GeSi5 (P3m1) / M11 / computed E_g 5.08 eV
orthorhombic barium disilicide, +0.8% equibiaxial strain in (010) / DFT (r2SCAN) / computed E_g 1.07 eV [experimental value: unstrained BaSi2 (orthorhombic BaSi2 type, Pnma): band gap = 1.3 eV (300 K, indirect)]
GaAl2N2P (Cm), +2.4% biaxial strain in the (100) plane / hybrid DFT (HSE06) / computed E_g 1.23 eV
YIn2GaN4 (P3m1) / hybrid DFT (HSE06) / computed E_g 1.64 eV
PbTi2SnO6 (Amm2) / hybrid DFT (HSE06) / computed E_g 2.48 eV
CsRbCdBe2O4 (Cm) / hybrid DFT (HSE06) / computed E_g 3.94 eV
O3-LiMoO2, under an applied pressure of 2 GPa / hybrid DFT (HSE06) / computed E_g 0.00 eV
Cs6OTe2 (P-3m1) / hybrid DFT (HSE06) / computed E_g 2.61 eV
Rb5NaO2Te (P4/mmm) / LAK / computed E_g 0.71 eV
magnesium germanium phosphide (I-42d) / r2SCAN-L / computed E_g 1.69 eV [experimental value: MgGeP2 (sphalerite, F-43m): band gap = 2.0 eV]
AgMg2GaO4 (I-42m) / HISS / computed E_g 3.33 eV
SrCdZn (P4/nmm) / MS1 / computed E_g 0.00 eV
ZrTi3N4 (Pmmm) / PBEsol+SOC / computed E_g 0.00 eV
V4NiGa (Cmmm), in the V4AuGa lattice / HISS (remark: doubtful: the cell isn't fully relaxed) / computed E_g 0.00 eV
N4S5 (P2_1) / rVV10 / computed E_g 0.71 eV
cesium zirconium chloride (P-3m1), +1% uniaxial strain parallel to [1-100] / hybrid DFT (HSE06) / computed E_g 5.04 eV [experimental value: Cs2ZrCl6 (Fm-3m): optical gap = 4.77 eV (nanostructure, UV-visible absorption onset)]
Mg3ZnO4 (Pmmm), -1.2% equibiaxial strain in (001) / r2SCANh / computed E_g 4.80 eV
VSn (R-3m) / DFT (r2SCAN) / computed E_g 0.00 eV
ScRh2PtB (P4/mmm), in the ScRh2NiB lattice / DFT (LDA) / computed E_g 0.00 eV
scheelite hafnium germanate, -1.2% uniaxial strain parallel to [100] / r2SCAN+D3(BJ)+SOC / computed E_g 4.98 eV
Ga2AlAs3 (C2221) / GW (G0W0 from r2SCAN) / computed E_g 1.95 eV
Au3In (Pm-3m), in the Pd3In lattice / M06-SX / computed E_g 0.00 eV
IrPdO4 (Cmmm), (001) in-plane biaxial strain of +2.25%, no out-of-plane cell relaxation / hybrid DFT (HSE06) / computed E_g 0.00 eV
MoRh2Zn (P4/mmm) / AM05 / computed E_g 0.00 eV